LaH2F [P6/mmm] (+1.6% uniaxial strain along [11-20], other dimensions held) was studied in GGA-PBEsol, where its softest optical mode frequency at q = 0 (negative if unstable) equals 52.08 1/cm.

Ca5CdO6 (calcium cadmium oxide) [Cm] ([100] axis strained by +1.5%, remaining dimensions unchanged) was studied in PBE0+D4, where its calculated direct band gap equals 4.583 eV.

Ba2SiVS6 [P-3m1] was studied in LDA, where its electronic DOS in a window of about ±0.2 eV centered on the Fermi energy equals 0.398 states/eV per atom.

Within GGA-PBEsol, MnFe2 intermetallic [Fmmm] (-3% isotropic strain within the (001) plane) is found to have a calculated band gap of 0.0 eV.

Within LDA, Ga2B2N3Sb [Pmm2] is found to have a formation energy from the elements of 0.1 eV/atom.

Within LDA, TiMo2TaTe8 (titanium molybdenum tantalum telluride) [Pmm2] (remark: doubtful: it includes the strain energy of another functional's geometry) is found to have a formation energy from the elements of -0.3 eV/atom.

MoCr2Ge6 [C222] was studied in GGA-PBE, where its formation energy from the elements equals 0.0 eV/atom.

Within SevenNet-0 (machine-learned potential), LuTaO4 [Cmmm] is found to have a volume per atom of 13 Å³/atom. Measurements on LuTaO4 (P2/c) find a volume of 11.92 Å³/atom (diffraction).

Mg2Zn3O5 [Cm] was studied in SevenNet-l3i5 (machine-learned potential), where its softest optical mode frequency at q = 0 (negative if unstable) equals 106.7 1/cm.

Ga2Al3P3As2 [Cm] was studied in SevenNet-0 (machine-learned potential), where its bulk modulus K equals 79 GPa.

Within GGA-PBEsol, Sc2AlP3 (scandium aluminum phosphide) [P-6m2] is found to have a volume per atom of 18 Å³/atom.

ordered Sn0.2Si0.8C [P3m1] was studied in GFN1-xTB (tight binding), where its softest optical mode frequency at q = 0 (negative if unstable) equals 87.65 1/cm.